First-principles data

Li4SmY3Te8 (R-3m) / HSE06 (remark: 4f levels left out) / theoretical energy gap including spin-orbit interaction 1.25 eV
Ti2FeNiIr2Al2 (P-4m2) / r2SCAN / theoretical energy gap including spin-orbit interaction 0.00 eV
Y2PdPt3Si4 (P-4m2) / r2SCAN / theoretical energy gap including spin-orbit interaction 0.00 eV
NiPtSi (P4/nmm) / HSE06 / theoretical energy gap including spin-orbit interaction 0.00 eV; vs lab value: NiPtSi (P-62m): band gap 0 eV (metallic, no gap)